[DFT (PBEsol)] Cs2CuNiCl6 [No. 164], at the lattice parameters of Rb2CuNiCl6: density of states within about 0.2 eV of the Fermi level = 0.769 states/eV per atom, spin polarisation near the Fermi level = -17.92 %, largest spin moment on one atom = 1.299 μB
[PBEsol+SOC] EuCa2Sn4 [Immm]: density of states within about 0.2 eV of the Fermi level = 0.777 states/eV per atom, largest spin moment on one atom = 6.556 μB, largest orbital moment on one atom, in size = 0.256 μB
[DFT (PBEsol)] Ta3B4 [No. 71]: density of states within about 0.2 eV of the Fermi level = 0.262 states/eV per atom
[r2SCAN meta-GGA] In2Ga2BAs5 [No. 160], (0001) biaxial strain, ε = -3%: density of states within about 0.2 eV of the Fermi level = 0.028 states/eV per atom, energy relative to the unstrained cell = 19.71 meV/atom, mean in-plane stress, positive in tension = -4.713 GPa
[DFT (PBEsol)] NbCo4Al3 [No. 139]: density of states within about 0.2 eV of the Fermi level = 0.415 states/eV per atom, spin polarisation near the Fermi level = 46.72 %, largest spin moment on one atom = 0.569 μB
[r2SCAN meta-GGA] Y3P2 [No. 166]: density of states within about 0.2 eV of the Fermi level = 0.700 states/eV per atom
[rMS-RPBEl] SrCaIrGaO6 [No. 8]: density of states within about 0.2 eV of the Fermi level = 0.398 states/eV per atom, spin polarisation near the Fermi level = -77.95 %, largest spin moment on one atom = 1.069 μB
[r2SCAN meta-GGA] Hf2TaS5Te [No. 156], (0001) biaxial strain, ε = -0.8%: density of states within about 0.2 eV of the Fermi level = 0.331 states/eV per atom
[LDA (VWN)] USbTe [No. 129]: density of states within about 0.2 eV of the Fermi level = 2.770 states/eV per atom, spin polarisation near the Fermi level = 90.24 %, largest spin moment on one atom = 2.288 μB; vs lab value: ordered moment = 1.93 μB (tetragonal P4/nmm, single crystal, for U, magnetization)
[MS-B86bl] Ca5Au4Tl [P4/mmm]: density of states within about 0.2 eV of the Fermi level = 0.617 states/eV per atom
[r2SCAN meta-GGA] Ta3Ru4Cu [No. 47], -2% [001] uniaxial strain: density of states within about 0.2 eV of the Fermi level = 0.301 states/eV per atom, energy relative to the unstrained cell = 4.750 meV/atom, uniaxial stress, positive in tension = -4.617 GPa
[r2SCAN meta-GGA] Lu3Ru2Al [P4/mmm]: density of states within about 0.2 eV of the Fermi level = 0.516 states/eV per atom
[DFT (PBEsol)] Co2NiAl5 [No. 166], under 4.5 GPa: density of states within about 0.2 eV of the Fermi level = 0.818 states/eV per atom, spin polarisation near the Fermi level = -45.36 %, largest spin moment on one atom = 1.193 μB
[OFR2] AgAlOSe [No. 129]: density of states within about 0.2 eV of the Fermi level = 0.161 states/eV per atom
[DFT (PBEsol)] FeAl5 [P-62m]: density of states within about 0.2 eV of the Fermi level = 0.529 states/eV per atom, spin polarisation near the Fermi level = 15.00 %
[HSE06 hybrid DFT] V2CSb [No. 194]: density of states within about 0.2 eV of the Fermi level = 0.570 states/eV per atom
[DFT (PBEsol)] Ca3LaSe4 [No. 65], at the lattice parameters of Sr3LaSe4: density of states within about 0.2 eV of the Fermi level = 0.320 states/eV per atom
[PBEsol+SOC] LaMnNP [No. 129]: density of states within about 0.2 eV of the Fermi level = 0.479 states/eV per atom, largest spin moment on one atom = 1.442 μB, largest orbital moment on one atom, in size = 0.013 μB
[r2SCAN meta-GGA] Mn2CoSn3 [No. 65]: density of states within about 0.2 eV of the Fermi level = 0.573 states/eV per atom, spin polarisation near the Fermi level = -11.04 %, largest spin moment on one atom = 3.470 μB
[BEEF-vdW] Pd5InSb [No. 123]: density of states within about 0.2 eV of the Fermi level = 0.222 states/eV per atom
[mBEEF] VMnCoNi [Pmmm] (remark: doubtful): density of states within about 0.2 eV of the Fermi level = 0.616 states/eV per atom, mean Fermi velocity = 3.430 10⁵ m/s, spin polarisation near the Fermi level = -53.95 %, largest spin moment on one atom = 2.935 μB
[DFT-LDA] URu3B2 [No. 191]: density of states within about 0.2 eV of the Fermi level = 0.745 states/eV per atom, spin polarisation near the Fermi level = 14.56 %, largest spin moment on one atom = 1.273 μB
[DFT (PBEsol)] Nb5Cr2 [No. 166], at the lattice parameters of Nb5Mo2: density of states within about 0.2 eV of the Fermi level = 1.197 states/eV per atom
[rev-vdW-DF2] HBr [No. 225]: density of states within about 0.2 eV of the Fermi level = 0.443 states/eV per atom, mean Fermi velocity = 3.766 10⁵ m/s, energy relative to the Cmc21 structure = 1017 meV/atom